Task: estimate the HSE06 result for Al2BaSe2S2 (C2).
Answer: calculated VBM–CBM gap 4.47 eV

Q: What does r2SCAN give for Cu3Ca3Si4 (Cmcm)?
A: The ΔHf is -0.47 eV atom⁻¹.

Task: estimate the r²SCAN+rVV10 result for Pt2GeSiTe2 (Cm).
Answer: V/N 20.9 A^3/atom

Q: What does HSE06 give for PdMnCl6 (R-3)?
A: The bandgap calculated with the HSE06 hybrid functional is 1.67 eV.

Task: estimate the HSE06 result for Pd3S4Cl2 (C2/m).
Answer: calculated VBM–CBM gap 1.31 eV

Q: What does r2SCAN give for Cs3RbAl4Cl16 (P-4)?
A: The calculated VBM–CBM gap is 6.06 eV.

Q: What does r²SCAN+U give for NiZnLiF6 (Cmmm)?
A: The ΔHf is -2.42 eV atom⁻¹.

Q: What does r²SCAN+rVV10 give for Hg3AsSe4Br (P63mc)?
A: The ΔHf is -0.30 eV atom⁻¹.

Q: What does DD-r²SCANH with spin-orbit coupling give for Sb2SeS2 (P21)?
A: The Eg^dir − Eg (DD-r2SCANH) is 0.05 eV.

Q: What does r2SCAN give for MgK4Te3O12 (R-3m)?
A: The ΔHf is -1.59 eV atom⁻¹.

As measured, LiF (Fm-3m) has a volume of 8.17 Å³/atom (diffraction).
Task: estimate the r2SCAN result for CsCl-type lithium fluoride.
Answer: V/N 8.0 A^3/atom

Q: What does r²SCAN+rVV10 give for BiSbI2 (C2/m)?
A: The V/N is 39.3 A^3/atom.

Measurements on YCuSi (P63/mmc) find a volume of 18.49 Å³/atom (diffraction).
Task: estimate the PBEsol, at 300 K with vibrations result for YCuSi (P63/mmc).
Answer: finite-temperature volume V at room temperature (DFT-PBEsol, vibrations included) 18.18 A^3/atom

Task: estimate the r²SCAN+U result for K4ScCr2F12 (Fdd2).
Answer: V/N 15.0 A^3/atom

Q: What does r2SCAN give for RaAg2Cu2C6N6 (Immm)?
A: The density is 3.49 g/cc and the cohesive energy per atom is 5.14 eV atom⁻¹.

Task: estimate the r2SCAN result for Ba2YO3Cl (P4/nmm).
Answer: ΔHf -3.26 eV atom⁻¹

As measured, LaCoO3 (Pm-3m) has a volume of 11.15 Å³/atom (diffraction).
Task: estimate the r2SCAN result for cubic lanthanum cobaltate.
Answer: V/N 11.2 A^3/atom

Experiment gives CrF2 (P21/c) an ordered moment of 3.6 μB (monoclinic distorted rutile, for Cr, neutron powder diffraction).
Task: estimate the r²SCAN+rVV10 result for CrF2 (P21/c).
Answer: largest site-resolved magnetic moment 3.09 Bohr magnetons, saturation magnetization 1.22 T and energy change from FM to the most stable non-FM ordering 1.1 meV per magnetic atom

Experimentally, CdBiO2I (alloy, I4/mmm) has a band gap of 2.52 eV (nanostructure, optical absorption edge).
Task: estimate the HSE06 result for CdBiO2I (C2/m).
Answer: calculated minimum vertical gap between the valence and conduction bands 3.51 eV

Q: What does PBE give for TaMnBa2O6 (I4/mmm)?
A: The V/N is 13.8 A^3/atom.

Task: estimate the HSE06 result for thallium cobalt trichloride (R-3c).
Answer: ΔHf -1.16 eV atom⁻¹

Task: estimate the DD-r²SCANH with spin-orbit coupling result for Ba3Cu2S2F4 (I4/mmm).
Answer: calculated VBM–CBM gap 3.65 eV

Q: What does PBE give for AuCs2P (Cmcm)?
A: The ΔHf is -0.47 eV atom⁻¹.

Q: What does r2SCAN give for AlSi2P5 (Pmmn)?
A: The density is 2.46 g/cc, the energy relative to the most stable decomposition products is 91 meV/atom and the cohesive energy per atom is 3.95 eV atom⁻¹.

As measured, AlO(OH) (boehmite, Cmcm) has a formation enthalpy of -985.3 kJ/mol, or -2.553 eV/atom (298 K).
Task: estimate the r2SCAN result for AlO(OH) (P212121).
Answer: ΔHf -2.46 eV atom⁻¹

Task: estimate the r²SCAN+rVV10 result for GaSeI (P3m1).
Answer: ΔHf -0.59 eV atom⁻¹

Task: estimate the r²SCAN+U result for strontium ferrate(VI) (I41/amd).
Answer: magnetic moment 0.00 μB per atom

Q: What does PBE give for tin difluoride (P41212)?
A: The calculated minimum vertical gap between the valence and conduction bands is 3.88 eV.

Measurements on Ag2Te (P21/c) find a formation enthalpy of -37.3 kJ/mol.
Q: What does r²SCAN+rVV10 give for disilver telluride (Pn-3m) (treated as non-magnetic)?
A: The ΔHf is 0.21 eV atom⁻¹.

When PbTiO3 (tetragonal perovskite, P4mm) is measured, the bulk modulus is 85.7 GPa (X-ray diffraction).
Task: estimate the PBE result for cubic PbTiO3 (Pm-3m).
Answer: K0 173 GPa

Q: What does r²SCAN+rVV10 give for KAc2CuSe4 (I-42d)?
A: The density is 6.48 g/cc, the energy relative to the most stable decomposition products is 43 meV/atom and the cohesive energy per atom is 4.74 eV atom⁻¹.

Task: estimate the r2SCAN result for Fe2Cs2O3F2 (R-3c).
Answer: ΔHf -2.17 eV atom⁻¹